Simulation summary

Formula & Symmetry & System & lab value & Method & Remark & Highest optical phonon frequency at Γ [cm-1] \\
\hline
MgAg2SnSe4 & P-42m & +1.5% uniaxial strain along [001] & - & DFT-PBEsol & without LO-TO splitting & 284 \\
4H-SZn & - & applied [1$\bar{1}$00]–[11$\bar{2}$0] shear of +6.75% & unstrained SZn (F-43m): highest zone-centre phonon 277 cm⁻¹ (Raman scattering at room temperature) & r2SCAN+D3(BJ) & without LO-TO splitting & 347 \\
ordered AlP$_{0.2}$Sb$_{0.8}$ & #160 & pressure: 4.5 GPa & - & DFT-r2SCAN & without LO-TO splitting & 452 \\
AsCaMg$_{2}$P & #156 & - & - & DFT-r2SCAN & without LO-TO splitting & 312 \\
Au$_{2}$HgSeSnTe$_{3}$ & #8 & - & - & MACE-MPA-0 (machine-learned potential) & without LO-TO splitting & 160 \\
GaO$_{4}$Ta & #216 & - & - & DFT-PBEsol & without LO-TO splitting & 1039 \\
F$_{6}$In$_{2}$RbY & #146 & pressure: 6 GPa & - & DFT-PBEsol & without LO-TO splitting & 468 \\
O & Cmcm & at 1.5 GPa & - & r2SCAN+D3(BJ) & without LO-TO splitting & 1612 \\
Zn5SSe4 & R3m & +1.2% biaxial strain in the (11-20) plane & - & DFT-r2SCAN & without LO-TO splitting & 310 \\
IrPdCuAl & F-43m & +1% uniaxial strain along [110], other dimensions held & - & DFT-r2SCAN & without LO-TO splitting & 297 \\
AuBaO$_{2}$ & #194 & applied [0001]–[11$\bar{2}$0] shear of +3.38% & - & DFT-HSE06 & doubtful: the cell isn't fully relaxed; without LO-TO splitting & 770 \\
Al$_{2}$BGaSb$_{4}$ & #160 & - & - & DFT-PBEsol & without LO-TO splitting & 550 \\
S$_{3}$Zr & #11 & - & highest zone-centre phonon 529 cm⁻¹ (298 K, Ag mode, Raman) & GFN1-xTB (tight binding) & doubtful: it relaxed to a cell whose proportions differ from the given one's by over 8%; without LO-TO splitting & 478 \\
Ga$_{3}$Ge$_{3}$S$_{2}$Sb$_{3}$Se & #157 & +2% strain along [11$\bar{2}$0], no Poisson relaxation & - & r2SCAN+D3(BJ) & without LO-TO splitting & 296 \\
BiKO$_{2}$ & #15 & - & - & DFT-r2SCAN & without LO-TO splitting & 538 \\
Cu$_{2}$Ga$_{3}$ & #164 & uniaxial [0001] strain of +1.5% & - & DFT-HSE06 & without LO-TO splitting & 208 \\